Task: estimate the GGA-PBE result for the Ni-Ag compound NiAg in P-6m2.
Answer: cell volume per atom 14 Å3/atom

Task: estimate the EAM (force field) result for NiCuAl in Cm (-1.2% uniaxial strain along [001]) (remark: doubtful: it relaxed to a cell whose proportions differ from the given one's by over 8%).
Answer: cell volume per atom 13 Å3/atom

Q: What does GGA-PBE give for YScAl2O6 (yttrium scandium aluminum oxide) in I-42m?
A: The cell volume per atom is 10 Å3/atom.

Task: estimate the GGA-PBEsol result for TaNbO4 in Pmmm.
Answer: cell volume per atom 12 Å3/atom

Q: What does r2SCAN+D3(BJ) give for PbSnP2 (lead tin phosphide) in R3m ((0001)-plane biaxial strain: +1.5%)?
A: The cell volume per atom is 32 Å3/atom.

Q: What does GFN1-xTB (tight binding) give for ordered InP0.75Sb0.25 in Amm2 ([010] axis strained uniaxially by -1.2%)?
A: The cell volume per atom is 28 Å3/atom.

Task: estimate the PBE+D3(BJ) result for VAsCl in P3m1.
Answer: cell volume per atom 17 Å3/atom

Task: estimate the GGA-PBE result for Sc2InN3 (scandium indium nitride) in I4/mmm ((001)-plane biaxial strain: -0.5%).
Answer: cell volume per atom 12 Å3/atom

Task: estimate the r²SCAN result for ZnGaAlO4 (zinc gallium aluminum oxide) in Imma ((100)-plane biaxial strain: +4.5%).
Answer: cell volume per atom 11 Å3/atom

Q: What does PET-MAD-S 1.6 (machine-learned potential) give for InAuSTe in R3m?
A: The cell volume per atom is 28 Å3/atom.

Task: estimate the GGA-PBE result for Na2CoHfO4 (sodium cobalt hafnium oxide) in C2/m.
Answer: cell volume per atom 12 Å3/atom

Task: estimate the GGA-PBEsol result for RuCo2Si6 (ruthenium cobalt silicide) in Immm.
Answer: cell volume per atom 13 Å3/atom

Task: estimate the r2SCAN+rVV10 result for ordered AlSe0.5S0.5 in R3m (P = 1.5 GPa).
Answer: cell volume per atom 22 Å3/atom

Task: estimate the GGA-PBEsol result for WIr3O8 (tungsten iridium oxide) in C2/m ((100)-plane biaxial strain: +1.5%).
Answer: cell volume per atom 11 Å3/atom

Task: estimate the PET-OMat-S (machine-learned potential) result for ZrNb2N3 (zirconium niobium nitride) in Immm.
Answer: cell volume per atom 11 Å3/atom

Q: What does rev-vdW-DF2 give for ordered Sn0.5Ge0.5Sb2Te4 in P2/m ([100] axis strained uniaxially by -1.5%)?
A: The cell volume per atom is 32 Å3/atom.

Q: What does PBE+D3(BJ) give for Nb2Mo2Se7Te in Pm?
A: The cell volume per atom is 21 Å3/atom.

Task: estimate the RPBE result for ScNbO4 in P-4m2.
Answer: cell volume per atom 11 Å3/atom

Task: estimate the GGA-PBEsol result for CuLaOSe in P4/nmm.
Answer: cell volume per atom 17 Å3/atom
Measurements on CuLaOSe (P4/nmm) find a volume of 18.19 Å³/atom (diffraction).

Task: estimate the MACE-MPA-0 (machine-learned potential) result for PbHg6Se7 (lead mercury selenide) in R3m.
Answer: cell volume per atom 32 Å3/atom

Q: What does MACE-MPA-0 (machine-learned potential) give for the Mg-Sc-Ta compound Mg2ScTa in Pmm2 ((001)-plane biaxial strain: +2%)?
A: The cell volume per atom is 21 Å3/atom.

Q: What does GGA-PBEsol give for layered NiLiO2 in R-3m ((0001)-plane biaxial strain: +1.6%)?
A: The cell volume per atom is 8 Å3/atom.

Q: What does GGA-PBEsol give for ZrRu3C (zirconium ruthenium carbide) in Pm-3m?
A: The cell volume per atom is 13 Å3/atom.

Q: What does r2SCAN+D3(BJ) give for rock-salt CdS in Fm-3m?
A: The cell volume per atom is 20 Å3/atom.
Measurements on CdS (F-43m) find a volume of 24.81 Å³/atom (diffraction).